At the r2SCAN level, EuB2O4 (space group Pccn) shows an electron mass in the lightest direction of 0.57 mₑ, an electron mass in the heaviest direction of 0.83 mₑ, an electrons' distance to the next band at their edge of 0.57 eV, an electrons' least distance to the next band, among the states near their edge of 0.42 eV, a distance from the electrons' edge to the other spin's of 0.20 eV and a hole mass in the lightest direction of 35.62 mₑ.
According to an optimally tuned hybrid (PBE-based, with a spin-orbit correction), K<sub>2</sub>Rb<sub>2</sub>OCl<sub>2</sub> (space group I4/mmm) has a computed excess of the least direct gap over the band gap, by the optimally tuned hybrid of 0.00 eV.
At the r2SCAN+rVV10 level, HgAl2SiAs4 (space group I212121) shows a volume of 23.1 Å³/atom.
According to HSE06, the nickel vanadium oxide Ni<sub>3</sub>V<sub>2</sub>O<sub>8</sub> (space group R-3m) has a computed least direct gap of 4.26 eV, a density of 4.87 g/cm³ and an energy above competing phases of 19 meV/atom. In the lab, Ni3V2O8 (Cmce) shows a density of 4.86 g/cm³ (powder, X-ray density, X-ray and neutron diffraction). In the lab, Ni3V2O8 (Kagome staircase, Cmce) shows a band gap of 2.29 eV (single crystal, 300 K, optical absorption).
According to r2SCAN, the strontium aluminum germanide SrAl<sub>2</sub>Ge<sub>2</sub> (space group P6<sub>3</sub>/mmc) has a density of 4.11 g/cm³, a cohesive energy of 3.81 eV/atom and a states at Fermi level of 0.05 per eV per atom.
At the r2SCAN level, the (110) surface of ReIr7 (space group Fm-3m) shows a surface energy of 3.08 J/m2.
According to r2SCAN, the (100) facet of LiCu<sub>3</sub> intermetallic (space group I4/mmm) has a work function of 3.84 eV.
At the r2SCAN level, OsSi<sub>2</sub>P<sub>4</sub> (space group Cm) shows a bulk modulus of 151 GPa.